Crystal, Symmetry, System, experiment, Functional, Remark, Result
ZnPbO2, P4/nmm, -, -, PBE+D3(BJ), -, reciprocal of the direction-averaged inverse hole effective mass 0.768 m0
ScLiF4, R-3m, -, -, LAK, doubtful, reciprocal of the direction-averaged inverse hole effective mass 2.683 m0
ZrGeO4, P4/nbm, -, -, SCAN, doubtful, reciprocal of the direction-averaged inverse hole effective mass 2.551 m0
Zn6Te5Se, P31m, -, -, mBJ, -, reciprocal of the direction-averaged inverse hole effective mass 0.384 m0
AlScN2, C2/m, +3% shear deformation between [010] and [100], -, DFT (LDA), -, reciprocal of the direction-averaged inverse hole effective mass 0.415 m0; strain energy Es 4.125 meV atom⁻¹; shear stress component 4.581 GPa
Zn3HgTe4, P3m1, -, -, DFT-PBE, doubtful: the gap is so narrow that the bands may be inverted, reciprocal of the direction-averaged inverse hole effective mass 0.106 m0
Cs2Pb2Br3I3, Cmmm, +0.75% biaxial strain in the (010) plane, -, DFT-PBEsol, -, reciprocal of the direction-averaged inverse hole effective mass 0.156 m0; strain energy Es 0.756 meV atom⁻¹; avg. in-plane stress (+ = tension) 0.352 GPa
Sc7InN8, C2/m, -1% biaxial strain in the (010) plane, -, r2SCAN+D3(BJ)-ATM, -, reciprocal of the direction-averaged inverse hole effective mass 0.429 m0; strain energy Es 3.536 meV atom⁻¹; avg. in-plane stress (+ = tension) -5.008 GPa
Sn4SOSeTe, Pm, -, -, rev-vdW-DF2, doubtful: the gap is so narrow that the bands may be inverted, reciprocal of the direction-averaged inverse hole effective mass 0.421 m0
YSc3In3N7, R3m, -, -, DFT-PBEsol, -, reciprocal of the direction-averaged inverse hole effective mass 0.414 m0
GeP, -, "sheet, +1.2% biaxial strain in its plane", -, GLLB-SC, doubtful, reciprocal of the direction-averaged inverse hole effective mass 0.393 m0
BN, P-6m2, -, -, vdW-DF, doubtful, reciprocal of the direction-averaged inverse hole effective mass 0.992 m0
InGa2B2N5, I-4m2, -, -, DFT-PBEsol, -, reciprocal of the direction-averaged inverse hole effective mass 0.462 m0; Hill shear modulus 128.9 GPa; isotropic Young's modulus in the Voigt–Reuss–Hill (VRH) scheme 325.3 GPa; stiffness matrix element C11 426.4 GPa; stiffness matrix element C12 68.09 GPa
Bi2ZnSiO6, R3, -, -, DFT-PBEsol, -, reciprocal of the direction-averaged inverse hole effective mass 1.329 m0
fluorite TiO2, Fm-3m, -, "TiO2 (anatase, I41/amd): hole mass 0.8 m_e; TiO2 (rutile, P42/mnm): shear modulus 111.5 GPa (polycrystal, 298 K); TiO2 (tetragonal): Young's modulus 280 GPa", DFT-PBEsol, -, reciprocal of the direction-averaged inverse hole effective mass 0.565 m0; Hill shear modulus 90.23 GPa; isotropic Young's modulus in the Voigt–Reuss–Hill (VRH) scheme 243.8 GPa; stiffness matrix element C11 635.9 GPa; stiffness matrix element C12 90.52 GPa
ZnMgO2, Cm, ε_biax = +1% in the (010) plane, -, DFT (LDA), -, reciprocal of the direction-averaged inverse hole effective mass 0.856 m0; strain energy Es 1.385 meV atom⁻¹; avg. in-plane stress (+ = tension) 1.899 GPa
BaSrZr2O6, P4/mmm, +1.2% biaxial strain in the (001) plane, -, DFT-r2SCAN, doubtful, reciprocal of the direction-averaged inverse hole effective mass 1.313 m0
Ti2CoMgO6, R3, -, -, DFT-PBE, doubtful, reciprocal of the direction-averaged inverse hole effective mass 6.872 m0; largest local magnetic moment (spin contribution) 2.534 μB
InAlGa6P8, Pm, +1.6% uniaxial deformation along [010], -, PBE+D3(BJ), -, reciprocal of the direction-averaged inverse hole effective mass 0.209 m0
MoW2S4Se2, Cm, -, -, PBE+D3(BJ), -, reciprocal of the direction-averaged inverse hole effective mass 0.732 m0
PbAg2GeTe4, Ama2, -, -, AM05, doubtful, reciprocal of the direction-averaged inverse hole effective mass 0.191 m0
WS2, P63/mmc, -1.2% uniaxial deformation along [11-20], "WS2 (single layer, P63/mmc): hole mass 0.4 m_e (monolayer, film, 110 K, ARPES)", PBE+D3(BJ), -, reciprocal of the direction-averaged inverse hole effective mass 0.647 m0; strain energy Es 2.058 meV atom⁻¹; uniaxial normal stress (compression negative) -3.048 GPa
8H-ZnS, -, ε_biax = -1.2% in the (0001) plane, unstrained ZnS (phase not stated): hole mass 0.57 m_e (weighted average), DFT-PBEsol, -, reciprocal of the direction-averaged inverse hole effective mass 0.414 m0; strain energy Es 3.045 meV atom⁻¹; avg. in-plane stress (+ = tension) -1.969 GPa
AlGa5P3As3, Cm, -, -, DFT-PBEsol, -, reciprocal of the direction-averaged inverse hole effective mass 0.171 m0
Al2YScO6, P-3m1, ε_biax = -2% in the (0001) plane, -, DFT-PBE, -, reciprocal of the direction-averaged inverse hole effective mass 1.213 m0; strain energy Es 7.809 meV atom⁻¹; avg. in-plane stress (+ = tension) -5.615 GPa
Mg2Zn3O5, R3m, -3% uniaxial strain along [0001], -, DFT-PBE, -, reciprocal of the direction-averaged inverse hole effective mass 0.818 m0; strain energy Es 6.379 meV atom⁻¹; uniaxial normal stress (compression negative) -5.056 GPa
wolframite-type TaScO4, -, +1.5% uniaxial deformation along [001], -, DFT-PBE, -, reciprocal of the direction-averaged inverse hole effective mass 3.379 m0; strain energy Es 1.673 meV atom⁻¹; uniaxial normal stress (compression negative) 3.206 GPa
Li2CuCl3, P-3m1, -, -, PW91, -, reciprocal of the direction-averaged inverse hole effective mass 2.529 m0
AlScYN3, P3m1, -, -, DFT-PBE, -, reciprocal of the direction-averaged inverse hole effective mass 0.432 m0
La3Ti2N3O4, I-4m2, -4.5% biaxial strain in the (001) plane, -, DFT-PBE, doubtful, reciprocal of the direction-averaged inverse hole effective mass 0.759 m0
AlBN2, R3m, +1% biaxial strain in the (0001) plane, -, DFT-r2SCAN, doubtful, reciprocal of the direction-averaged inverse hole effective mass 0.655 m0
ZnCdMg6O8, C2/m, +0.75% uniaxial deformation along [100], -, DFT-PBE, -, reciprocal of the direction-averaged inverse hole effective mass 1.061 m0; strain energy Es 0.415 meV atom⁻¹; uniaxial normal stress (compression negative) 1.961 GPa